| compound | symmetry | method | result | measured |
|---|---|---|---|---|
| BNb3 | Cmcm, No. 63 | DFT (r2SCAN) | bulk modulus 197 GPa | - |
| KSF | Fm-3m, No. 225 | r2SCAN+rVV10 | volume 13.8 Å³/atom | volume = 14.99 Å³/atom (diffraction) |
| NiSi2V | I4/mmm, No. 139 | DFT (r2SCAN) | net magnetic moment 0.18 μB/atom | - |
| cupric selenide | P4/nmm, No. 129 | r2SCAN+rVV10 | volume 18.9 Å³/atom | CuSe (P63/mmc): volume = 19.31 Å³/atom (diffraction) |
| FeMnO3 | P-1, No. 2 | r2SCAN+U | density 5.17 g/cm³; energy above competing phases 24 meV/atom | FeMnO3 (bixbyite, Ia-3): density = 5.032 g/cm³ (X-ray) |
| FeIrY | Imma, No. 74 | DFT (r2SCAN) | calculated band gap 0.00 eV | - |
| Al7Fe2Si2 | P2_1/c, No. 14 | DFT (r2SCAN) | volume 14.2 Å³/atom | - |
| Au2InSe5Y | P-1, No. 2 | r2SCAN+rVV10 | density 6.74 g/cm³; energy above competing phases 42 meV/atom; cohesive energy 3.92 eV/atom | - |